Computed values

[DFT-PBEsol] BaMn₂As₂ (barium manganese arsenide) in No. 139, ε_biax = +1% in the (001) plane, all other strains zero (remark: doubtful): density of states within about 0.2 eV of the Fermi level = 0.169 states/eV per atom
[DFT-HSE06] α-PbO2-type SnO₂ in No. 60: calculated band gap = 3.02 eV [experiment: SnO2 (Pbcn): band gap 3.74 eV (film, optical transmission)]
[DFT-r2SCAN] MoVS4 in P-6m2, -0.5% biaxial strain in the (0001) plane: density of states within about 0.2 eV of the Fermi level = 0.127 states/eV per atom, spin polarisation near the Fermi level = -51.91 %, largest spin moment on one atom = 0.972 μB
[vdW-DF-C09] ordered SnS₀.₅Se₀.₅ in No. 31: hole mass (harmonic mean over directions) = 0.251 m_e
[MACE-MPA-0 (machine-learned potential)] SmPtGa3 in I-4m2: energy of formation = -0.74 eV per atom
[BLYP] YScAlN3 in Imm2, at 8 GPa: volume = 11.6 Å³ per atom
[DFT-PBEsol] Ca2LaRuO6 in R-3, on the lattice of Ba2LaRuO6: mean distance to the nearest neighbour = 2.135 Å, mean distance from the Ca site to its 9 nearest neighbours = 2.767 Å
[DFT-PBEsol] ordered Mg₀.₁₂₅Zn₀.₈₇₅O in No. 8, uniaxial ε_[100] = +3%, ε⊥ = 0: mean electron mass = 0.15 electron masses
[DFT-PBE] Ge₅Si₉ in No. 160 (remark: doubtful): mean electronic relative permittivity = 14.56, long-wavelength refractive index (mean over directions) = 3.816
[DFT-PBEsol] ordered W₀.₃₇₅Mo₀.₆₂₅N in No. 187, -0.75% [0001] uniaxial strain: density of states within about 0.4 eV of the Fermi level = 0.381 states/eV per atom, energy relative to the unstrained cell = 1.293 meV/atom, uniaxial stress, positive in tension = -5.358 GPa
[PET-OMAD-S (machine-learned potential)] Sn2Pb3Si3 in Pm (remark: doubtful: it relaxed to a cell whose proportions differ from the given one's by over 8%): volume = 30.5 Å³ per atom
[DFT (LDA)] ordered Mo₀.₇₅W₀.₂₅Te₂ in No. 44, under biaxial strain of +1% in the (010) plane: calculated band gap = 0.68 eV
[PET-MAD-S 1.6+D3(BJ) (machine-learned potential)] CsAu3AsCl in P3m1 (remark: doubtful: it relaxed to a cell whose proportions differ from the given one's by over 8%): volume = 28.6 Å³ per atom
[DFT-PBEsol] ordered KTa₀.₅Nb₀.₅O₃ in No. 123, +5.4% [001]/[100] shear strain: energy relative to the unstrained cell = 11.30 meV/atom, shear stress = 5.284 GPa
[DFT-PBE] WAlN₂ (tungsten aluminum nitride) in No. 156, under biaxial strain of -1.5% in the (0001) plane: density of states within about 0.2 eV of the Fermi level = 0.663 states/eV per atom, mean Fermi velocity = 2.406 10⁵ m/s, energy relative to the unstrained cell = 7.152 meV/atom, mean in-plane stress, positive in tension = -6.928 GPa
[DFT-PBE] LiFeAs2O7 in C2: density = 4.021 g/cm³, mean distance to the nearest neighbour = 1.768 Å, lattice constant a = 6.793 Å, lattice constant b = 8.430 Å, lattice constant c = 4.834 Å, β of the conventional cell = 104.4 °
[HSE06@PBE] Li4PCl in R-3m: calculated smallest direct gap = 1.476 eV
[SevenNet-0 (machine-learned potential)] Co-Ni-Cu compound Co₂NiCu in No. 187: elastic constant C44 = 51.90 GPa, Poisson's ratio (Hill average) = 0.368, longitudinal speed of sound in a polycrystal = 5.924 km/s, transverse speed of sound in a polycrystal = 2.708 km/s, elastic Debye temperature = 406.0 K
[DFT-PBEsol] CoNiCu in C2: energy of formation = 0.09 eV per atom
[RPBE] MgZnSnGeO6 in R3, at 4 GPa: hole mass (harmonic mean over directions) = 2.277 m_e
[DFT-PBEsol] CaMnF₄ (calcium manganese fluoride) in No. 140: net moment = 0.83 μB per atom
[PET-OMAD-S (machine-learned potential)] ZrTiSi2 in Pmc21, +1% uniaxial strain along [001], other dimensions held: energy relative to the unstrained cell = 1.038 meV/atom, uniaxial stress, positive in tension = 2.025 GPa
[DFT-r2SCAN] ordered Hf₀.₅Zr₀.₅TaSi₂ in No. 25: energy of formation = -0.38 eV per atom
[PET-OMat-S (machine-learned potential)] ZrAlCSi in No. 160: volume = 14.8 Å³ per atom
[PBE+D3] Ga₆AsSb₅ in No. 8: volume = 28.6 Å³ per atom
[DFT-PBE] ordered Mg₀.₅Cd₀.₅S in No. 156, -0.5% [11̄00] uniaxial strain: volume = 24.5 Å³ per atom
[HSE06@PBE] Sb₂Se₃ in No. 62, -1.5% [001] uniaxial strain: calculated band gap = 1.14 eV [experiment: unstrained Sb2Se3 (orthorhombic, Pnma): band gap 1.2 eV]
[DFT-PBE] InGaNAs in No. 160: energy of formation = 0.10 eV per atom
[DFT-PBE] Li-Ag-Sn compound Li₂AgSn in No. 216: lowest optical phonon at the zone centre (negative if imaginary) = 118.4 cm⁻¹
[rev-vdW-DF2] ZrMoSeTe3 in P3m1: density of states within about 0.2 eV of the Fermi level = 0.313 states/eV per atom
[DFT (LDA)] HfTi₂VO₈ (hafnium titanium vanadium oxide) in No. 65, under biaxial strain of +1.6% in the (010) plane: volume = 10.7 Å³ per atom
[HSE06@PBE] K2TaSbO6 in Fm-3m, at 9 GPa: calculated smallest direct gap = 4.765 eV